DFT results

According to SevenNet-l3i5 (machine-learned potential), BiCsF6 [R-3, rhombohedral] has an average volume per atom of 20.6 Å³/atom. When it is measured, the volume is 18.78 Å³/atom (diffraction).